{"formula": "Zn₄CdSSe₄", "sg": "R3m, rhombohedral", "case": "+1.5% [0001] uniaxial strain, lateral dimensions fixed", "xc": "DFT-PBE", "energy relative to the unstrained cell [meV/atom]": 1.539, "uniaxial stress, positive in tension [GPa]": 1.548}
{"formula": "InMo₃Te₃", "sg": "P6₃/m, hexagonal", "case": "+1.5% (0001) biaxial strain", "xc": "PET-OMAD-S (machine-learned potential)", "energy relative to the unstrained cell [meV/atom]": 2.151, "mean in-plane stress, positive in tension [GPa]": 0.849}
{"formula": "AlGaCu₂O₄", "sg": "C2/m, monoclinic", "case": "-1% (001) biaxial strain", "xc": "PET-OMat-S (machine-learned potential)", "volume [Å³/atom]": 10.7}
{"formula": "rutile germania", "experimental value": "shear modulus 150.8 GPa (rutile structure, 298 K, isotropic average), Young's modulus 378 GPa (tetragonal, isotropic average), C11 337.2 GPa (rutile structure, 298 K), C12 188.2 GPa (single crystal, ultrasonics), C13 187.4 GPa (rutile structure, 298 K), C33 599.4 GPa (rutile structure, 298 K)", "xc": "rigid-ion Morse (force field)", "shear modulus (Hill average) [GPa]": 164.2, "Young's modulus (Hill average) [GPa]": 412.5, "elastic constant C11 [GPa]": 435.2, "elastic constant C12 [GPa]": 184.0, "elastic constant C13 [GPa]": 184.4, "elastic constant C33 [GPa]": 576.9}
{"formula": "MoTaSTe₃", "sg": "P3m1, trigonal", "xc": "r2SCAN+rVV10", "remark": "doubtful: it includes the strain energy of another functional's geometry", "formation energy [eV/atom]": -0.55}
{"formula": "CoCe₂O₄", "sg": "I4/mmm, tetragonal", "xc": "DFT-PBE", "density [g/cm³]": 7.494, "mean distance to the nearest neighbour [Å]": 2.094, "lattice constant a [Å]": 3.818, "lattice constant c [Å]": 12.26, "mean distance from the Ce site to its 9 nearest neighbours [Å]": 2.600}
{"formula": "IrCrVB₂", "sg": "Cmcm, orthorhombic", "xc": "DFT-PBE", "magnetic moment [μB/atom]": 0.16}
{"formula": "zinc blende hafnium carbide", "experimental value": "HfC (B1 NaCl, Fm-3m): Young's modulus 461 GPa (298 K); HfC (NaCl type, Fm-3m): shear modulus 182 GPa (298 K, sample density 11.94 g/cm3, not fully dense)", "xc": "DFT-PBE", "shear modulus (Hill average) [GPa]": 28.21, "Young's modulus (Hill average) [GPa]": 79.96, "energy relative to the rocksalt structure [meV/atom]": 656.3}
{"formula": "Co₄GeSi₃", "sg": "R3, rhombohedral", "case": "-1.5% (0001) biaxial strain", "xc": "DFT-PBEsol", "computed band gap [eV]": 0.00}
{"formula": "AlMo₄S₈", "sg": "F-43m, cubic", "case": "-0.75% (001) biaxial strain", "xc": "DFT (LDA)", "largest spin moment on one atom [μB]": 0.000}
{"formula": "TiZrCr₂N₄", "sg": "Pmm2, orthorhombic", "xc": "MACE-MPA-0 (machine-learned potential)", "volume [Å³/atom]": 9.7}
{"formula": "Sn₃SiO₈", "sg": "Pmmm, orthorhombic", "xc": "rigid-ion Morse (force field)", "volume [Å³/atom]": 11.1}
{"formula": "rutile iridium oxide", "experimental value": "volume 10.68 Å³/atom (diffraction)", "xc": "DFT-PBE", "volume [Å³/atom]": 10.9}
{"formula": "InAu₄Ge", "sg": "P-6m2, hexagonal", "xc": "DFT-PBE", "volume [Å³/atom]": 19.3}
{"formula": "Ga₄Se₃S", "sg": "P3m1, trigonal", "xc": "PBE+D3(BJ)", "mean distance to the nearest neighbour [Å]": 2.436, "lattice constant a [Å]": 3.725, "lattice constant c [Å]": 15.81, "mean distance from the Ga site to its 4 nearest neighbours [Å]": 2.443}
{"formula": "BiRuSc2O6", "sg": "R3", "xc": "DFT-PBE", "formation energy [eV/atom]": -2.15}